With vdW-DF-cx, we obtain for tetragonal CuPtFe6 (space group P4/mmm, No. 123) (in the Fe6PtAu lattice) a total magnetic moment per atom of 2.02 μ_B/atom.
With PBEsol, we obtain for tetragonal Au5Cu3 (space group I4/mmm, No. 139) (under uniaxial strain of -0.8% in the [110] direction) a density of states within about 0.2 eV of the Fermi energy of 0.285 states/eV per atom, an energy relative to the unstrained structure of 0.229 meV per atom and a uniaxial normal stress (compression negative) of -0.533 GPa.
With PBEsol, we obtain for pseudocubic cadmium indium selenide (+1% isotropic strain within the (001) plane) a cell volume per atom of 28.5 A^3/atom.
With MACE-MPA-0 (machine-learned potential), we obtain for collapsed tetragonal Fe2LaAs2 (space group I4/mmm, No. 139) a lowest zone-centre optic mode frequency (negative when imaginary) of 92.31 1/cm.
With PBE+rVV10L, we obtain for an atomically thin sheet of TiZrTaS6 a vacuum work function of 5.44 eV.
With r2SCAN, we obtain for orthorhombic SnTiPb2O6 (space group Pmm2, No. 25) (-0.75% isotropic strain within the (100) plane) a theoretical minimum direct band gap of 2.424 eV.
Calculations on zinc-blende ZnS (space group F-43m) with PET-OMat-S (machine-learned potential) yield a cell volume per atom of 20.2 A^3/atom. As measured, it has a volume of 19.09 Å³/atom (diffraction).
With GFN1-xTB (tight binding), we obtain for trigonal SnGe3Si8 (space group P3m1, No. 156) a lowest zone-centre optic mode frequency (negative when imaginary) of 33.05 1/cm.
Calculations on ilmenite magnesium metastannate (-1.5% isotropic strain within the (0001) plane) with PBEsol yield an energy relative to the unstrained structure of 6.057 meV per atom and a mean in-plane stress σ∥ (positive = tensile) of -5.492 GPa.
With PBE, we obtain for Ruddlesden-Popper distrontium titanate (space group I4/mmm, No. 139) (-2% isotropic strain within the (110) plane) a cell parameter a of 3.912 angstrom, a cell length c of 12.43 angstrom, a density of 5.016 g/cc, a mean NN distance of 2.098 angstrom, a shortest center-to-vertex distance in the Ti coordination polyhedron of 1.956 angstrom and a maximum first-shell Ti–neighbour separation r_max of 1.980 angstrom. When unstrained Sr2TiO4 (I4/mmm) is measured, the density is 4.7 g/cm³. When unstrained Sr2TiO4 (K2MgF4 type, I4/mmm) is measured, a = 3.884, c = 12.6 Å.
Calculations on CoAg2Cu (space group Pmm2) (at 6 GPa) with SevenNet-0 (machine-learned potential) yield a cell volume per atom of 14.3 A^3/atom.
With MACE-MPA-0 (machine-learned potential), we obtain for rhombohedral ZnIn2O4 (space group R3m, No. 160) a heat of formation of -1.62 eV per atom.
With PBEsol, we obtain for rhombohedral ordered Zr0.5Ti0.5N (space group R-3m, No. 166) (remark: doubtful: it includes the strain energy of another functional's geometry) a ΔE relative to P-6m2 of -84.14 meV per atom.
Calculations on trigonal SnNbS2Se2 (space group P3m1, No. 156) with PBE+D3(BJ) yield a density of states within about 0.2 eV of the Fermi energy of 0.550 states/eV per atom.
Calculations on tetragonal ordered EuS0.5Te0.5 (space group P4/mmm, No. 123) (under uniaxial strain of +1% in the [001] direction) with PBE yield a mean magnitude of the group velocity on the Fermi surface of 1.277 10⁵ m/s, a highest spin magnetic moment among all atomic sites of 6.606 μB, an energy relative to the unstrained structure of 0.725 meV per atom and a uniaxial normal stress (compression negative) of 0.989 GPa.
Calculations on an atomically thin sheet of FeSe (iron monoselenide) with PBEsol (remark: doubtful) yield a cell parameter a of 3.620 angstrom, a mean NN distance of 2.277 angstrom and an out-of-plane distance between the outermost atoms of 2.764 angstrom.